Calculated properties

InAlP2 (space group P3m1), (11-20) surface, 14.0 Å film
functional: r²SCAN
electron affinity: 3.9 eV

Ni2MnGa (space group I4/mmm), (100) surface, 3.7 Å film
functional: GGA-PBE
magnetic moment: 1.1 μB/atom

AlGa2Se2S, sheet
functional: DFT-LDA
calculated band gap: 2.2 eV

silver indium disulfide (AgInS2) (space group Pna21), (100)-oriented surface, 10.5 Å slab
functional: r²SCAN+rVV10
ionization potential: 5.9 eV

ScInN2 (space group C2/m), (100)-oriented surface, 9.7 Å slab
functional: GGA-PBEsol
surface energy: 2.1 J/m2

BeTiB (space group P-6m2), (11-20) surface, 8.2 Å film
functional: DFT-LDA
work function: 4.5 eV

L11 NiCu, neutral H interstitial (H(i)), 32-site supercell
functional: GGA-PBEsol
largest spin moment on one atom: 0.005 μB

CuAl3 (space group R-3m), (010)-oriented surface, 5.6 Å slab
functional: GGA-PBEsol
work function: 4.3 eV

alpha-SnSe (space group Pnma), sheet, 1 layer
functional: rev-vdW-DF2
mean distance to the nearest neighbour: 2.723 Å
height between the outermost atoms: 2.803 Å
lattice constant a: 4.264 Å
lattice constant b: 4.354 Å

Nb2AsP (space group Imm2), (010)-oriented surface, 3.4 Å slab
functional: PET-OMat-S (machine-learned potential)
surface energy: 1.8 J/m2

MgSnBi2 (space group R3m), (11-20) surface, 4.8 Å film
functional: GGA-PBE
surface energy: 0.3 J/m2

TiGeO4 (space group P63mc)
functional: HSEsol
calculated band gap: 6.1 eV

Al3InAsSb3 (space group R3m), (11-20)-oriented surface, 8.7 Å slab
functional: PBEsol+D3(BJ)
calculated smallest direct gap: 0.594 eV

tungsten monophosphide (WP) (space group P63mc), (10-10)-oriented surface, 5.2 Å slab
functional: GGA-PBEsol
work function: 4.9 eV

cubic strontium tin oxide
functional: r²SCAN+D3(BJ)
volume: 13 Å³/atom
lab value: SrSnO3 (Pnma): volume = 13.13 Å³/atom (diffraction)

Ge3Sn (space group R3m), (11-20) surface, 6.4 Å film, hydrogen-capped
functional: GGA-PBE
distance between the film's outermost nuclei other than H: 4.319 Å
shortest distance between two atoms other than H: 2.476 Å

BiSbSe3, sheet
functional: GGA-PBEsol
electron affinity: 5.0 eV

Ta2NbCr3N6 (space group P31m)
functional: SCAN
remark: doubtful: it includes the strain energy of another functional's geometry
formation energy: -0.8 eV/atom

W2S3Se (space group Pm), sheet, layer number N = 1
functional: MACE-MPA-0+D3(BJ) (machine-learned potential)
cleavage energy: 0.5 J/m2

α-quartz germanium(IV) oxide, (0001)-oriented surface, 7.6 Å slab
functional: GGA-PBE
calculated smallest direct gap: 2.887 eV
lab value: bulk GeO2 (hexagonal, quartz type, P3121): band gap = 6.6 eV

TiCd (space group P4/nmm), (100) surface, 10.0 Å film
functional: PW91
remark: doubtful: it includes the strain energy of another functional's geometry
surface energy: 1.3 J/m2

PdPb2 (space group I4/mcm)
functional: GGA-PBE
formation energy: -0.2 eV/atom

aluminium thiophosphate (AlPS4) (space group I-4), (100)-oriented surface, 8.3 Å slab
functional: DFT-LDA
ionization potential: 6.6 eV

InGaAs2 (space group P3m1), (11-20)-oriented surface, 4.2 Å slab
functional: DFT-LDA
ionization potential: 5.5 eV

SnSSe (space group P3m1), sheet, 4-layer
functional: PBE+D3(BJ)
calculated band gap: 0.7 eV
lab value: SnSSe (alloy, P-3m1): band gap = 1.59 eV (nanostructure, diffuse reflectance)

GeSiO4 (space group Cmmm), -1.5% biaxial strain in the (001) plane, {001} in the parent tetragonal cell
functional: HSE06@PBE
calculated widest gap near the Fermi level: 5.306 eV
calculated gap between filled and empty levels: 5.306 eV

TaWSi4 (space group Cmmm), (010) surface, 15.9 Å film
functional: GGA-PBEsol
work function: 4.3 eV

Ti2HfCN2 (space group P-3m1), (10-10)-oriented surface, 5.4 Å slab
functional: optB88-vdW
density of states within about 0.2 eV of the Fermi level: 0.549 states/eV per atom

PtTe (space group R-3m)
functional: DFT-LDA
density of states within about 0.4 eV of the Fermi level: 0.458 states/eV per atom

hcp elemental manganese, (0001)-oriented surface, 4.0 Å slab
functional: GGA-PBE
remark: doubtful
calculated band gap: 0.0 eV
lab value: bulk Mn (phase not stated): band gap = 0 eV (a metal, no gap)

K4Na4AsPCl2 (space group Pm), Te-for-Cl substitution (Te(Cl)) (site 2 of 2), 1 of 4 replaced
functional: GGA-PBEsol
calculated widest gap near the Fermi level: 0.294 eV
calculated gap between filled and empty levels: 0.000 eV

chromium(III) nitride (CrN) (space group I4/mmm), neutral Cr vacancy (V(Cr)), 32-site supercell
functional: GGA-PBE
density of states within about 0.4 eV of the Fermi level: 0.650 states/eV per atom
spin polarisation near the Fermi level: 5.25 %
net spin moment of the cell: 1.586 μB
largest spin moment on one atom: 1.986 μB